DFT results

zinc-blende scandium phosphide by r2SCAN+rVV10 => formation energy -1.13 eV per atom [expt.: ScP (Fm-3m): formation enthalpy = -343 kJ/mol, or -1.78 eV/atom (298 K, Knudsen effusion at 1767-2209 K)]
monoclinic CaCl2F8 [C2/m] by DFT (r2SCAN) => formation energy -1.57 eV per atom
NaTiHg [P4/nmm] by DFT (r2SCAN) => formation energy 0.10 eV per atom
NdYSc2O6 [Pm] by DFT (r2SCAN) => formation energy -3.74 eV per atom